Lattice constant c: calculated and measured

SrMnSn (P4/nmm)
- expt.: 7.743 Å (diffraction)
- expt.: 7.74 Å (diffraction)
- calculated, r2SCAN: 7.692 Å
- calculated, r2SCAN+rVV10: 7.65 Å

CoPtF6 (R-3)
- expt.: 13.82 Å (LiSbF6 type, powder)
- expt.: 13.81 Å
- calculated, r2SCAN: 13.66 Å
- calculated, PBEsol: 13.61 Å
- calculated, HSE06: 13.63 Å

PrCu9Cd2 (P4/mbm)
- expt.: 4.982 Å (single crystal, single-crystal X-ray diffraction)
- calculated, PBEsol: 4.953 Å

Nb3NiS6 (P6322)
- expt.: 11.897 Å (powder X-ray diffraction)
- expt.: 11.866 Å (single crystal, 294 K, synchrotron single-crystal X-ray diffraction)
- expt.: 11.886 Å (diffraction)
- calculated, r2SCAN: 11.97 Å

TiNi3-type ThPd3 (P63/mmc)
- expt.: 9.814 Å (D0_24 (TiNi3 type), X-ray powder diffraction)
- expt.: 9.826 Å (D0_24 (TiNi3 type), annealed powder, X-ray powder diffraction)
- calculated, r2SCAN: 9.898 Å

AuAgF6 (R-3)
- expt.: 15.053 Å
- expt.: 15.045 Å (299 K, synchrotron powder XRD)
- calculated, HSE06: 14.93 Å
- calculated, PBEsol: 14.41 Å
- calculated, r2SCAN: 14.53 Å

C14 Laves phase TiFe2
- expt.: 7.836 Å (C14 (MgZn2 type), 298 K)
- expt.: 7.79 Å (MgZn2 type (C14))
- calculated, LDA: 7.553 Å
- calculated, PBE: 7.776 Å
- calculated, PBEsol: 7.628 Å

cinnabar-type HgO
- expt.: 8.681 Å (diffraction)
- calculated, r2SCAN+D3(BJ): 8.744 Å

Be3N2 (P63/mmc)
- expt.: 9.693 Å (β)
- calculated, HSE06: 9.698 Å
- calculated, r2SCAN: 9.728 Å

FeB2 (P6/mmm)
- expt.: 3.035 Å (diffraction)
- calculated, PBEsol: 2.655 Å

NbAl3 (I4/mmm)
- expt.: 8.601 Å (TiAl3 type, face-centred tetragonal cell)
- calculated, r2SCAN: 16.67 Å

ScMn6Ge6 (P6/mmm)
- expt.: 8.099 Å (HfFe6Ge6 type)
- expt.: 8.076 Å (300 K, neutron powder diffraction)
- expt.: 8.09 Å (1.5 K, neutron powder diffraction)
- expt.: 8.084 Å
- calculated, PBE: 8.101 Å
- calculated, r2SCAN: 8.121 Å

KAs4O6Br (P6/mmm)
- expt.: 8.955 Å (X-ray diffraction)
- calculated, PBE: 9.314 Å
- calculated, r2SCAN: 9.009 Å
- calculated, HSE06: 9.222 Å

CsAg5Te3 (P42/mnm)
- expt.: 4.6 Å
- calculated, LDA: 4.421 Å
- calculated, PBE0: 4.639 Å
- calculated, rVV10: 4.635 Å
- calculated, r2SCAN+rVV10: 4.547 Å
- calculated, vdW-DF-cx: 4.509 Å
- calculated, revPBE: 4.74 Å
- calculated, r2SCAN: 4.604 Å
- calculated, HSE06: 4.645 Å

Nd3FeGaSe7 (P63)
- expt.: 6.406 Å (powder XRD)
- expt.: 6.408 Å (X-ray diffraction)
- calculated, PBE: 6.526 Å

LiFe6Ge4 (R-3m)
- expt.: 19.675 Å (powder X-ray diffraction)
- expt.: 19.66 Å (rhombohedral, hexagonal axes)
- calculated, PBEsol: 19.14 Å
- calculated, PBE: 19.65 Å